Computed values

compound; symmetry; measured; theory; formation enthalpy [eV/atom]
hungchaoite (MgB4O5(OH)4·7H2O); -; -; r2SCAN+rVV10; -1.59
BiHo; Fm-3m; formation enthalpy -220.6 kJ/mol, or -1.143 eV/atom (powder, 298 K, Knudsen effusion mass spectrometry); r2SCAN+rVV10; -1.10
Ag10SrY; Pmmm; -; r2SCAN; -0.14
Cr2HgO14P4; P-1; -; r2SCAN+U; -2.31
F6LuNa2; P1; -; r2SCAN; -3.25
CsPdRbSe2; Imm2; -; r2SCAN+rVV10; -1.05
Ag3BaZn; P6_3/mmc; -; r2SCAN; -0.12
CeK3Pu2S6; C2/m; -; r2SCAN+rVV10; -2.03
raspite (O4PbW); -; O4PbW (tetragonal, I41/a): formation enthalpy -1121.3 kJ/mol (298 K); r2SCAN; -2.08
TiWMn2; Fm-3m; -; r2SCAN; -0.08
LaZn2AlSi; Imm2; -; r2SCAN; -0.50
InSc6Sn; P4/mmm; -; r2SCAN; -0.43
FeGe2Hf6; P-62m; -; r2SCAN; -0.46
Ta12O29(PO4); C2; -; r2SCAN; -3.00
As2Ca5Ge2; Cmce; -; r2SCAN+rVV10; -1.05
BiLi2MnS4; P2/m; -; r2SCAN; -0.93
Bi2Cs2NaTl; Ibam; -; r2SCAN+rVV10; -0.47
CsO6UV; P2_1/c; -; r2SCAN; -2.94
CuF6Fr3; P-1; -; r2SCAN; -2.50
C11H22N2S4; P2_1; -; r2SCAN+rVV10; -0.11
Li4S8SbTb3; R-3m; -; r2SCAN; -1.77
Cs2O6PdPo; P-3m1; -; r2SCAN; -1.03
GeRhSiY2; C2/m; -; r2SCAN; -1.00
C4H9N9O5; P-1; -; r2SCAN+rVV10; -0.26